| Formula | Symmetry | System | Theory | Remark | Result |
|---|---|---|---|---|---|
| Ge3 Ni2 Zr1 | I4/mmm | - | r²SCAN | - | enthalpy of formation -0.49 eV atom⁻¹ |
| Ba7 Bi1 Nb4 O24 V4 | P1 | - | HSE06 | - | total magnetic moment per atom 0.12 μ_B/atom |
| HfBeTl | Cmcm | - | r2SCAN+rVV10 | - | ΔE for the lowest-energy site swap of two unlike atoms 1.45 eV |
| Al1 B1 V1 | Cmcm | - | r²SCAN | - | bulk elastic modulus 183 GPa |
| O32 W1 Y15(001) surface | Cm | - | r²SCAN | perhaps lowered by a distortion | surface energy 0.85 J/m^2 |
| Ta2NbN | P4/nmm | - | r²SCAN | - | enthalpy of formation -0.64 eV atom⁻¹ |
| O4 Sn3 Sr1 | P-62c | - | r²SCAN | - | enthalpy of formation -1.83 eV atom⁻¹ |
| F6 Ru1 Sr1 | P-1 | - | HSE06 | - | computed min. direct gap 2.61 eV |
| Ba1 C1 Cl1 N1 S1 | P2_1/m | - | PBEsol ΔSCF, scaled to measurement | - | estimated lowest 4f→5d absorption energy of Ce³⁺ 3.86 eV |
| HgCd3Te4 | P-43m | - | derived from HSE06, and from the study of doping limits (r2SCAN+rVV10, against HSE06's band edges) | - | energy difference between the n-type and p-type doping limits 1.45 eV |
| Ti3Ru2 | P4/mmm | - | r²SCAN | - | shear modulus 98 GPa; Young's modulus 250 GPa |
| O6 Pb1 Sn1 Ti2 | P4mm | - | G0W0 with spin-orbit coupling | - | computed band gap 2.60 eV |
| C2 Pr2 Te1 | C2/c | - | HSE06 | - | V/N 22.9 Å³ per atom |
| LiSnSbSe3 | P21/c | - | r2SCAN+rVV10 | - | V/N 25.2 Å³ per atom |
| As1 La1 Mn1 O5 | P-1 | - | r²SCAN | - | enthalpy of formation -2.33 eV atom⁻¹ |
| Ti7MoCo16Ge8 | Fm-3m | - | r²SCAN | - | enthalpy of formation -0.44 eV atom⁻¹ |
| B11 TiAu(001) surface | P4/nmm | - | r²SCAN | - | workfunction 4.80 eV |
| Hf1 Ru2 Ti1 | P4/mmm | - | r²SCAN | - | bulk elastic modulus 217 GPa |
| Co1 Fe3 Ga1 | R-3m | - | r2SCAN+rVV10 | - | density 8.42 g/cc; energy relative to the most stable decomposition products 57 meV per atom; cohesive energy 4.68 eV atom⁻¹; electronic density of states at the Fermi level N(E_F) 0.65 per eV per atom |
| Al3 Ga2 O8(111) surface | C2/m | sites: 1 | RPA, on RPBE's structures | - | H adsorption energy (RPA) -2.82 eV |
| AuZr7O16 | P1 | - | r²SCAN | - | V/N 11.4 Å³ per atom |
| Cd1 Mg4 Te5 | P3m1 | - | r2SCAN+rVV10 | - | total magnetic moment per atom 0.00 μ_B/atom |
| W4Mo5 | I4/mmm | - | r²SCAN | - | V/N 15.8 Å³ per atom |
| Fe1 Se5 V2 | Cmcm | Vac_Se^× defect | r2SCAN+rVV10 | - | change in net magnetic moment per vacancy 0.19 μ_B |